Simulation summary

crystal  symmetry  case  experimental value  theory  result
TiAl3-type Pd3In  I4/mmm  Lu substituting for Pd (site 1 of 2), 4.17% Lu  -  r²SCAN  a 4.146 angstrom; c 7.565 angstrom; avg. dopant–NN distance (12 neighbors) 2.881 angstrom; relative change in mean atomic volume 1.684 %
Ba3MgY3Se8  R-3m  P substituting for Se (6-fold site), 1 in 16  -  r²SCAN  a 8.399 angstrom; c 22.34 angstrom; avg. dopant–NN distance (6 neighbors) 2.986 angstrom; relative change in mean atomic volume 0.113 %
alpha-Zn3P2  P42/nmc  Bi substituting for Zn (site 3 of 3), 1 in 24  -  r²SCAN  a 8.099 angstrom; c 11.53 angstrom; avg. dopant–NN distance (3 neighbors) 2.723 angstrom; relative change in mean atomic volume 3.425 %
Br6PoRb2  I4/m  -  -  r²SCAN  a 7.642 angstrom; c 11.36 angstrom
La3YIn4  P4/mmm  Zn substituting for In (8-fold site), 1 in 16  -  r²SCAN  a 3.881 angstrom; c 15.70 angstrom; avg. dopant–NN distance (8 neighbors) 3.345 angstrom; relative change in mean atomic volume -0.873 %
ordered Hf1.5Zr1.5CN2  P3m1  -  -  r²SCAN  a 3.251 angstrom; c 15.95 angstrom
CdSe4SnZn  I-4  substitutional niobium impurity at the tin site (Nb_Sn), 1 in 5  -  HSE06  a 5.875 angstrom; c 11.30 angstrom; avg. dopant–NN distance (4 neighbors) 2.460 angstrom; relative change in mean atomic volume 0.254 %
Co5Cu2  R-3m  substitutional silver impurity at the copper site (Ag_Cu), 25% Ag  -  PBEsol  a 2.499 angstrom; c 43.11 angstrom; avg. dopant–NN distance (12 neighbors) 2.629 angstrom; relative change in mean atomic volume 4.080 %
AlCoPtTi  I-4m2  substitutional niobium impurity at the titanium site (Nb_Ti), 1 in 8  -  PBEsol  a 3.908 angstrom; c 7.064 angstrom; avg. dopant–NN distance (12 neighbors) 2.696 angstrom; relative change in mean atomic volume 0.737 %
Ba2Au4Sn3Sb  C222  K substituting for Ba, 1 in 6  -  PBEsol  a 6.820 angstrom; lattice constant b 6.817 angstrom; c 11.05 angstrom; avg. dopant–NN distance (16 neighbors) 3.670 angstrom; relative change in mean atomic volume -0.106 %
AuI4O12Rb  C2  -  a = 13.538, b = 5.474, c = 8.394 Å (single crystal, 293 K, single-crystal X-ray diffraction, on the paper's own axes)  PBEsol  a 13.43 angstrom; lattice constant b 5.637 angstrom; c 8.105 angstrom
rock-salt tantalum carbide  Fm-3m  substitutional aluminum impurity at the tantalum site (Al_Ta), 3.7% Al  -  r²SCAN  a 4.455 angstrom; avg. dopant–NN distance (6 neighbors) 2.179 angstrom; relative change in mean atomic volume -0.456 %
BaO3Sn2  Imma  -  -  r²SCAN  a 6.204 angstrom; lattice constant b 8.115 angstrom; c 10.25 angstrom; volumetric mass density 5.442 g/cm3; mean nearest-neighbour (NN) spacing 2.185 angstrom; minimum nearest-neighbour distance 2.070 angstrom
AgBrH3N  P21/m  -  a = 4.193, b = 5.873, c = 6.757 Å (100 K, X-ray diffraction, on the paper's own axes)  r²SCAN  a 4.240 angstrom; lattice constant b 5.893 angstrom; c 6.822 angstrom
Hg3MgTe6Zn2  P3m1  -  -  r²SCAN  a 4.524 angstrom; c 22.24 angstrom
Cl3Rb  P-1  -  -  HSE06  a 6.236 angstrom; lattice constant b 7.153 angstrom; c 8.675 angstrom